B3LYP gives BaEr2ZnO5 [Pnma] (remark: of the electrons alone, at long wavelengths) an optical refractive index of 1.98 and a double refraction of 0.0155. PBE0 predicts that Al3CeNi2 [P6/mmm] has a total magnetic moment per atom of 0.16 μB/atom. BEEF-vdW gives PbTe3Tl4 [I4/mcm] a theoretical band gap of 0.33 eV. In the lab, it shows a band gap of 0.19 eV (tetragonal, single crystal, ellipsometry / UV-vis diffuse reflectance). MS2 gives 1T-ZrSe2 [P-3m1] (remark: without LO-TO splitting) a highest Γ-point phonon frequency of 251 cm⁻¹.